Calculated properties

| Crystal | Space group | Case | Theory | Remark | Result | observed |
|---|---|---|---|---|---|---|
| Fe10CoPd | C2/m | uniaxial strain ε = +1% along [010] | HSE06 | - | electronic density of states near the Fermi level (within about 0.4 eV) 0.356 states/eV per atom; electron spin polarization in an energy window around E_F -41.16 %; highest spin moment of any atom 3.195 Bohr magnetons | - |
| W2Pd2AgAu | Imma | external pressure of 12 GPa | LDA | - | electronic density of states near the Fermi level (within about 0.4 eV) 0.444 states/eV per atom | - |
| La4Zn4Al3In | Pm | uniaxial strain ε = -2.25% along [100] | r²SCAN | - | electronic density of states near the Fermi level (within about 0.4 eV) 0.524 states/eV per atom; energy relative to the unstrained structure 3.245 meV/atom; axial stress under uniaxial loading (tensile positive) -1.975 GPa | - |
| tetragonal bilayer strontium ruthenate | - | -0.8% (001) biaxial strain | r²SCAN | - | electronic density of states near the Fermi level (within about 0.4 eV) 0.259 states/eV per atom; electron spin polarization in an energy window around E_F -81.26 %; highest spin moment of any atom 1.428 Bohr magnetons; energy relative to the unstrained structure 2.218 meV/atom; average in-plane normal stress (+ tensile, − compressive) -2.824 GPa | - |
| TaWCo9Cu | R3m | - | MS0 | - | electronic density of states near the Fermi level (within about 0.4 eV) 0.578 states/eV per atom; electron spin polarization in an energy window around E_F -41.48 %; highest spin moment of any atom 1.628 Bohr magnetons | - |
| Al9Tl3N2 | P-3m1 | - | HSE06 | - | electronic density of states near the Fermi level (within about 0.4 eV) 0.305 states/eV per atom | - |
| SnAg3Au3In5 | P3m1 | - | PBEsol | doubtful | electronic density of states near the Fermi level (within about 0.4 eV) 0.407 states/eV per atom | - |
| MnBPb | P21/m | AFM ↑↓↑↓ | HSE06 | - | electronic density of states near the Fermi level (within about 0.4 eV) 0.365 states/eV per atom; highest spin moment of any atom 3.413 Bohr magnetons | - |
| Ru2Cu7Al3 | I-4m2 | +1% (001) biaxial strain | PBEsol | - | electronic density of states near the Fermi level (within about 0.4 eV) 0.459 states/eV per atom; electron spin polarization in an energy window around E_F -2.41 %; highest spin moment of any atom 0.165 Bohr magnetons; energy relative to the unstrained structure 0.569 meV/atom; average in-plane normal stress (+ tensile, − compressive) 0.688 GPa | - |
| C9H7Bi3 | P-1 | - | rVV10 | - | electronic density of states near the Fermi level (within about 0.4 eV) 0.137 states/eV per atom | - |
| RuIrNi4Al2C | P4/mmm | - | LDA | - | electronic density of states near the Fermi level (within about 0.4 eV) 0.667 states/eV per atom | - |
| WMo2Al8 | C2/m | - | PBEsol | - | electronic density of states near the Fermi level (within about 0.4 eV) 0.200 states/eV per atom | - |
| BaV3O8 | C2/m | +2% (001) biaxial strain | LDA | doubtful: the average over energy may be far from the value at the Fermi level itself, and can even change the other way | electronic density of states near the Fermi level (within about 0.4 eV) 0.320 states/eV per atom | - |
| C4N5S3 | P-1 | external pressure of 6 GPa | LDA | - | electronic density of states near the Fermi level (within about 0.4 eV) 0.139 states/eV per atom | - |
| BaEu2Cu6Al3 | C2/m | (010) in-plane biaxial strain of +3.6%, no out-of-plane cell relaxation | HSE12s | - | electronic density of states near the Fermi level (within about 0.4 eV) 0.430 states/eV per atom; electron spin polarization in an energy window around E_F -5.93 %; highest spin moment of any atom 7.017 Bohr magnetons | - |
| CrPd12 | Im-3 | - | r2SCAN-L | not the ground state | electronic density of states near the Fermi level (within about 0.4 eV) 1.511 states/eV per atom; electron spin polarization in an energy window around E_F 26.99 %; highest spin moment of any atom 2.788 Bohr magnetons | - |
| ZnV2O4 | R3m | treated as non-magnetic | r²SCAN | - | electronic density of states near the Fermi level (within about 0.4 eV) 0.498 states/eV per atom | - |
| TiMo2S8 | C2/m | at the lattice parameters of ZrMo2S8 | r2SCAN+rVV10 | - | electronic density of states near the Fermi level (within about 0.4 eV) 0.249 states/eV per atom | - |
| Se (selenium) | Cmme | external pressure of 4.5 GPa | r2SCAN+rVV10 | doubtful: the cell's symmetry or starting geometry may have kept it from a lower structure | electronic density of states near the Fermi level (within about 0.4 eV) 0.529 states/eV per atom | - |
| C4H6Se4 | P21/c | - | HSE06+D3(BJ) | doubtful: the cell's symmetry or starting geometry may have kept it from a lower structure | electronic density of states near the Fermi level (within about 0.4 eV) 0.079 states/eV per atom | - |
| VAu4 | C2/m | - | v2-sregTM | - | electronic density of states near the Fermi level (within about 0.4 eV) 0.571 states/eV per atom; highest spin moment of any atom 1.899 Bohr magnetons | VAu4 (I4/m): ordered moment = 1 μB (for V, pulsed-field magnetization) |
| Sc4BiSe3 | P2/c | - | MS-PBEl | - | electronic density of states near the Fermi level (within about 0.4 eV) 0.533 states/eV per atom | - |
| Co5Te8 | C2/m | - | N12 | - | electronic density of states near the Fermi level (within about 0.4 eV) 0.648 states/eV per atom; electron spin polarization in an energy window around E_F -5.54 %; highest spin moment of any atom 0.396 Bohr magnetons | - |
| InCr4NiSe8 | F-43m | uniaxial strain ε = +2.25% along [001] | PBEsol | doubtful | electronic density of states near the Fermi level (within about 0.4 eV) 0.411 states/eV per atom; electron spin polarization in an energy window around E_F 68.58 %; highest spin moment of any atom 2.849 Bohr magnetons; energy relative to the unstrained structure 2.075 meV/atom; axial stress under uniaxial loading (tensile positive) 1.493 GPa | - |
| CmPd3 | Pm-3m | - | HSE06 | - | electronic density of states near the Fermi level (within about 0.4 eV) 0.232 states/eV per atom; highest spin moment of any atom 6.828 Bohr magnetons | - |
| TaV3Au8 | Immm | - | HISS | - | electronic density of states near the Fermi level (within about 0.4 eV) 0.346 states/eV per atom; electron spin polarization in an energy window around E_F -8.72 %; highest spin moment of any atom 2.794 Bohr magnetons | - |
| Ti6VCrMn8 | I4/mmm | - | r²SCAN | - | electronic density of states near the Fermi level (within about 0.4 eV) 0.910 states/eV per atom | - |
| NbTi3Se6Te2 | P3m1 | - | optPBE-vdW | - | electronic density of states near the Fermi level (within about 0.4 eV) 0.651 states/eV per atom | - |
| Hf3TaAu8 | Immm | - | HSE06 | - | electronic density of states near the Fermi level (within about 0.4 eV) 0.302 states/eV per atom | - |
| Pu3Ge | P4mm | - | PBEsol+SOC | - | electronic density of states near the Fermi level (within about 0.4 eV) 2.782 states/eV per atom; highest spin moment of any atom 4.247 Bohr magnetons; maximum magnitude of the site-projected orbital moment 1.768 Bohr magnetons | - |
| Pb2Si5C5Sn2 | R3m | - | PBEsol | - | electronic density of states near the Fermi level (within about 0.4 eV) 0.259 states/eV per atom | - |
| HfTi3CN2 | P1 | uniaxial strain ε = -0.8% along [100] | r2SCAN+rVV10 | - | electronic density of states near the Fermi level (within about 0.4 eV) 0.332 states/eV per atom | - |